{"compound": "RaCa2Sn3Te3O18", "space_group": "P312, trigonal", "method": "DFT (r2SCAN)", "net magnetic moment μ [μB per atom]": 0.0}
{"compound": "TlAu3Ga2O6", "space_group": "P6_3/mcm, hexagonal", "method": "DFT (r2SCAN)", "net magnetic moment μ [μB per atom]": 0.0}
{"compound": "scandium niobate", "space_group": "P2_1/c, monoclinic", "method": "hybrid DFT (HSE06)", "net magnetic moment μ [μB per atom]": 0.0}
{"compound": "MgPdF6", "space_group": "P312, trigonal", "method": "DFT (r2SCAN)", "net magnetic moment μ [μB per atom]": 0.0}
{"compound": "Ba2LaAs2Cl", "space_group": "Pmmn, orthorhombic", "method": "hybrid DFT (HSE06)", "net magnetic moment μ [μB per atom]": 0.0}
{"compound": "HfZr2TiPt4", "space_group": "Pmm2, orthorhombic", "method": "DFT (r2SCAN)", "net magnetic moment μ [μB per atom]": 0.0}
{"compound": "ZrNH", "space_group": "Pnma", "method": "DFT (r2SCAN)", "net magnetic moment μ [μB per atom]": 0.0}
{"compound": "ferric arsenate", "space_group": "Cmmm, orthorhombic", "method": "r²SCAN+U", "net magnetic moment μ [μB per atom]": 0.0}
{"compound": "BaThInP3", "space_group": "Cmcm, orthorhombic", "method": "DFT (r2SCAN)", "net magnetic moment μ [μB per atom]": 0.0}
{"compound": "NdCrBeB3", "space_group": "Cmmm, orthorhombic", "method": "DFT (r2SCAN)", "remark": "4f moments left out", "net magnetic moment μ [μB per atom]": 0.0}
{"compound": "Ga4Se3", "space_group": "Pnnm", "method": "vdW-DF-cx", "net magnetic moment μ [μB per atom]": 0.0}
{"compound": "ScGaAs2", "space_group": "Cmc21", "method": "DFT (r2SCAN)", "net magnetic moment μ [μB per atom]": 0.0}
{"compound": "MgCu3", "space_group": "P63/mmc", "method": "DFT (r2SCAN)", "net magnetic moment μ [μB per atom]": 0.0}
{"compound": "W3MoTe8", "space_group": "P63/mmc", "method": "r²SCAN+rVV10", "net magnetic moment μ [μB per atom]": 0.0}
{"compound": "CrTaO4", "space_group": "P2/m", "method": "r²SCAN+U", "remark": "the magnetic order is undecided", "net magnetic moment μ [μB per atom]": 0.2}
{"compound": "Ta3S4", "space_group": "P63/m", "method": "vdW-DF3-opt2", "net magnetic moment μ [μB per atom]": 0.0}
{"compound": "Sc3H2S2", "space_group": "R-3m, rhombohedral", "method": "DFT (r2SCAN)", "net magnetic moment μ [μB per atom]": 0.0}
{"compound": "Zn2Sn3Te5", "space_group": "R3m", "method": "r²SCAN+rVV10", "net magnetic moment μ [μB per atom]": 0.0}
{"compound": "CdSnTe2", "space_group": "I-42d", "method": "r²SCAN+rVV10", "net magnetic moment μ [μB per atom]": 0.0}
{"compound": "Heusler Co2FeGa", "experiment": "saturation moment per atom 1.292 μB", "method": "DFT (r2SCAN)", "net magnetic moment μ [μB per atom]": 1.3}
{"compound": "Tl3IO6", "space_group": "R3, rhombohedral", "method": "DFT (r2SCAN)", "net magnetic moment μ [μB per atom]": 0.0}
{"compound": "Mg2Zn2N2IBr", "space_group": "Pbca, orthorhombic", "method": "r²SCAN+rVV10", "net magnetic moment μ [μB per atom]": 0.0}
{"compound": "Rh4NbV3O16", "space_group": "P1", "method": "r²SCAN+U", "net magnetic moment μ [μB per atom]": 0.0}
{"compound": "AgNbO3", "space_group": "Pbcm", "method": "hybrid DFT (HSE06)", "net magnetic moment μ [μB per atom]": 0.0}